Computed values

ScInS2 (P63/mmc, #194), biaxial ε_∥ = -1%, (10-10) plane / DFT-r2SCAN / CBM effective mass 0.40 m₀
Nb2Co2GaBi (I-42d) / HSE12s / bulk modulus K 176 GPa
ordered AlAs0.25Sb0.75 (R3m, #160) / SevenNet-l3i5 (machine-learned potential) (remark: without LO-TO splitting) / highest optical phonon frequency at Γ 321 1/cm
ditantalum pentoxide (Cmmm, #65), initial symmetry P2/m / DFT (LDA) (remark: doubtful: it includes the strain energy of another functional's geometry) / formation energy from the elements -3.2 eV/atom; vs measured: Ta2O5 (phase not stated): formation enthalpy = -2090.9 kJ/mol (298 K)
Fe5Ge2 (C2/m, #12), spin-polarized, FM / DFT-PBEsol / formation energy from the elements -0.1 eV/atom
CaPdF5 (Immm, #71) / SevenNet-0 (machine-learned potential) (remark: doubtful: it relaxed to a cell whose proportions differ from the given one's by over 8%) / formation energy from the elements -2.3 eV/atom
Nb3Ir4Ge4 (Immm, #71) / vdW-DF / density of states within about 0.4 eV of the Fermi energy 0.569 states/eV per atom
tin(IV) oxide (Pbca, #61) / DFT-HSE06 / computed band-gap energy 3.0 eV; vs measured: SnO2 (tetragonal): band gap = 3.6 eV (bulk value)
C6H3F5O3Se (P-1, #2), P = 1.5 GPa / rVV10 (remark: without LO-TO splitting) / highest optical phonon frequency at Γ 3231 1/cm
KF5 (I41/amd, #141) / DFT-r2SCAN / V/N 15 Å3/atom
CuCoNiSn2 (P3m1, #156) / DFT-PBEsol / V/N 15 Å3/atom
TaNbNiAl5 (Pmm2, #25) / DFT-PBEsol / bulk modulus K 143 GPa
SrBiO3 (C2/m, #12) / WC / V/N 16 Å3/atom; vs measured: SrBiO3 (P21/c): volume = 15.38 Å³/atom (diffraction)
CdSbTe2Cl (C2/m, #12) / DFT (LDA) (remark: doubtful: it includes the strain energy of another functional's geometry) / formation energy from the elements -0.4 eV/atom
CBr3F3Ge (C2/m, #12), P = 4 GPa / HSE06+D3 / maximum first-shell bond length around carbon 1.349 angstrom / volume strain ε_V -24.61 %
NpPd2Si2 (I4/mmm), +2.4% biaxial strain in the (110) plane / DFT-PBEsol (remark: not the ground state; doubtful: the result may have an error that comes from the set-up or the analysis) / largest single-site spin moment (m_max) 3.421 Bohr magnetons
Co3PtNi2 (P3m1, #156) / SevenNet-l3i5 (machine-learned potential) / V/N 12 Å3/atom
Bi2RuNiO6 (P4/mmm) / PBEsol+DMFT / largest screened d-shell local moment in the paramagnetic phase 1.754 Bohr magnetons / largest instantaneous d-shell magnetic moment 1.991 Bohr magnetons
W2SSe2Te (P3m1), +1.6% biaxial strain in the (0001) plane / HSEsol / computed band-gap energy 0.8 eV
C4H20B4Cl2N2O6 (P-1, #2) / G0W0+BSE / exciton binding energy (lowest direct state) 2.466 eV / photon energy of the first optically allowed exciton resonance 5.348 eV / 589 nm refractive index with excitonic contributions included 1.576
MnSnSe4 (P2/m, #10), parallel spins / r²SCAN+rVV10 / net spin moment 0.5 μB/atom
AlAuB4 (P6/mmm, #191), P = 6 GPa / DFT-r2SCAN / volume strain ε_V -3.223 %
Sr2LiO2I (R-3m, #166) / MGGAC / hole effective mass (harmonic mean over directions) 0.707 m₀
C4H24Cl2N8NiO8S4 (P-1) / DFT-PBEsol / net spin moment 0.0 μB/atom
TiSi2O6 (C2) / rigid-ion Morse (force field) / V/N 14 Å3/atom
Sr2IrPt3In4 (P-4m2, #115) / DFT-PBEsol / V/N 22 Å3/atom
FeNiSe (P-3m1, #164) / r²SCAN+rVV10 / net spin moment 1.2 μB/atom
MgZr4Co5 (P4/mmm, #123) / SevenNet-0 (machine-learned potential) / lowest q = 0 optical phonon frequency ν_opt (minus sign if imaginary) 40.29 1/cm
CdLa2MnO6 (R3), R3 order with 43% unlike pairs / DFT-HSE06 / largest single-site spin moment (m_max) 2.778 Bohr magnetons / energy relative to the R-3 ordering 78.48 meV per atom
Sr2Au2Bi (Immm, #71) / vdW-DF2 / density of states within about 0.2 eV of the Fermi energy 0.404 states/eV per atom
SrCoCuZn (R3m, #160) / DFT-PBEsol (remark: doubtful: the cell is unstable against strain in DFT) / bulk modulus K 66 GPa
Nb15In (Pm-3m, #221), +4.5% shear deformation between [001] and [110] / DFT-PBEsol / density of states within about 0.4 eV of the Fermi energy 1.080 states/eV per atom / strain energy 3.173 meV per atom / shear stress 1.322 GPa